Calculated properties

When Sr$_{2}$AuSb (Fm$\bar{3}$m) is calculated with PBE0, the computed minimum vertical band gap is 1.494 eV.
We ran PBEsol on calcite CaCO3 (R-3c) (+2.25% biaxial strain in the (10-10) plane) and found that its strain-induced change in total energy is 3.779 meV/atom and its mean biaxial stress (tension positive) is 2.454 GPa.
When CaPbWO$_{6}$ (P312) is calculated with PBEsol, the average volume per atom is 13.9 Å3/atom.
When Cs$_{3}$TaS$_{4}$ (I$\bar{4}$3m) (cell parameters taken from Tl$_{3}$TaS$_{4}$) is calculated with r2SCAN (remark: without LO-TO splitting), the highest Γ-point phonon frequency is 433 cm-1.
We ran r2SCAN on NaCdPO$_{4}$ (I$\bar{4}$) (under biaxial strain of -3% in the (100) plane) and found that its average volume per atom is 14.9 Å3/atom. Experiment gives unstrained NaCdPO4 (Pna21) a volume of 12.71 Å³/atom (diffraction).
We ran PBEsol on SrAl2O4 (Pnma) (at 5 GPa) and found that its lowest zone-center optical phonon frequency (negative if imaginary) is 108.2 cm-1, its ⟨ε$_{∞}$⟩ is 3.679 and its long-wavelength refractive index n$_{∞}$ averaged over polarisation directions is 1.918. Measurements on SrAl2O4 (P21) at ambient pressure find a refractive index of 1.649 (at 589 nm, least principal value).
We ran PBEsol+D3 on BaCaH$_{2}$N$_{2}$ (I4$_{1}$md) and found that its CBM effective mass is 0.30 m0.
When BaMgO$_{2}$ (P4/nmm) (at p = 12 GPa) is calculated with HSE06, the computed minimum vertical band gap is 4.470 eV.
We ran PBEsol on Zn3S2Te (P3m1) and found that its arithmetic mean of the Voigt and Reuss shear moduli is 29.51 GPa, its Hill Young's modulus E$_{H}$ is 77.05 GPa, its C11 is 112.1 GPa, its C12 is 44.00 GPa and its C13 is 39.37 GPa.
We ran PBEsol+D3(BJ) on CaSbO$_{2}$Cl (P2$_{1}$/m) and found that its CBM effective mass is 0.74 m0.
When TiRu$_{2}$RhAl$_{2}$ (Cmmm) is calculated with r2SCAN, the heat of formation is -0.93 eV atom⁻¹.
When CoNiB$_{2}$ (Amm2) is calculated with PET-OMat-S (machine-learned potential), the arithmetic mean of the Voigt and Reuss shear moduli is 121.5 GPa, the Hill Young's modulus E$_{H}$ is 317.7 GPa, the Poisson's ratio (Hill) is 0.308, the longitudinal sound speed in the polycrystalline material is 7.743 km s⁻¹, the transverse elastic wave velocity in the polycrystal is 4.078 km s⁻¹ and the Debye temperature derived from elastic moduli is 681.2 K.
When MgZnO2 (Cmmm) (+0.75% biaxial strain in the (001) plane) is calculated with r2SCAN, the unit-cell parameter a is 7.825 Å, the length of lattice vector b is 7.839 Å, the unit-cell edge length c is 3.245 Å, the mass density is 4.061 g/cm³, the average nearest-neighbor distance ⟨d$_{NN}$⟩ is 1.949 Å and the minimum distance from O to its nearest neighbors is 1.939 Å.
When LiTlGeF$_{6}$ (P312) is calculated with LC-ωPBE, the computed VBM–CBM gap is 11.47 eV.
We ran r2SCAN on hexagonal ZnTe (P6$_{3}$mc) (+3% (11$\bar{2}$0) biaxial strain, out-of-plane dimension fixed) (remark: without LO-TO splitting) and found that its highest Γ-point phonon frequency is 163 cm-1. In the lab, unstrained ZnTe (zinc blende, F-43m) shows a highest zone-centre phonon of 177 cm⁻¹ (single crystal, 300 K, off-resonance Raman).
When Co2Fe (C2/c) (+2.4% uniaxial strain along [010], other dimensions held) is calculated with PBEsol, the lowest zone-center optical phonon frequency (negative if imaginary) is 76.45 cm-1.
When Ti$_{3}$C$_{2}$As (P6$_{3}$/mmc) is calculated with PBEsol, the C33 is 317.7 GPa, the C44 is 164.4 GPa, the Poisson's ratio (Hill) is 0.291, the longitudinal sound speed in the polycrystalline material is 7.671 km s⁻¹, the transverse elastic wave velocity in the polycrystal is 4.163 km s⁻¹ and the Debye temperature derived from elastic moduli is 606.0 K.
When HfTiCN (R3m) is calculated with r2SCAN, the average volume per atom is 11.0 Å3/atom.
When Sc$_{3}$Rh$_{2}$Pt (P4/mmm) is calculated with PET-MAD-S 1.6 (machine-learned potential), the C44 is 58.22 GPa, the Poisson's ratio (Hill) is 0.334, the longitudinal sound speed in the polycrystalline material is 4.732 km s⁻¹, the transverse elastic wave velocity in the polycrystal is 2.362 km s⁻¹ and the Debye temperature derived from elastic moduli is 307.6 K.
When In$_{2}$Ga$_{2}$Se$_{3}$S (Pm) is calculated with PBEsol, the average volume per atom is 28.4 Å3/atom.
When Hf$_{4}$Si$_{2}$AsPTe$_{4}$ (I$\bar{4}$2m) is calculated with LDA (remark: doubtful: it includes the strain energy of another functional's geometry), the heat of formation is -0.82 eV atom⁻¹.
We ran PBEsol on rock-salt SnAs and found that its average volume per atom is 23.4 Å3/atom.
When SnSi$_{2}$ (I$\bar{4}$m2) (under biaxial strain of +2% in the (001) plane) is calculated with B3LYP, the computed VBM–CBM gap is 1.32 eV.
We ran rSCAN on In2AlGaN3As (Cm) and found that its electronic density of states near the Fermi level (within about 0.4 eV) is 0.116 states/eV per atom.
We ran optPBE-vdW on Ag$_{2}$InAlO$_{2}$Se$_{2}$ (P1) and found that its heat of formation is -1.00 eV atom⁻¹.
When YSc$_{2}$InN$_{4}$ (Cmmm) (under biaxial strain of +1% in the (001) plane) is calculated with WC, the average volume per atom is 12.5 Å3/atom.
We ran PET-MAD-S 1.6 (machine-learned potential) on GaNbO4 (C2/m) and found that its mean phonon thermal conductivity κ$_{ph}$ at a temperature of 300 K is 7.776 W/(m K) and its directionally averaged lattice thermal conductivity at room temperature without isotope scattering is 7.788 W/(m K).
When Y$_{2}$GaSi$_{2}$ (C2/m) is calculated with r2SCAN, the computed VBM–CBM gap is 0.00 eV.
We ran r2SCAN on Y$_{3}$AgGa$_{2}$ (P4/mmm) (remark: without LO-TO splitting) and found that its highest Γ-point phonon frequency is 165 cm-1.
We ran SCAN+rVV10 on CsKAg2ZrS4 (P2) and found that its heat of formation is -1.23 eV atom⁻¹.
We ran r2SCAN on Ta2HfW3 (Cmmm) and found that its electron-phonon interaction constant lambda is 0.801 and its electronic mean free path at room temperature is 5.332 nm.
We ran HSEsol on PdAl (P2$_{1}$3) and found that its electronic density of states near the Fermi level (within about 0.2 eV) is 0.205 states/eV per atom.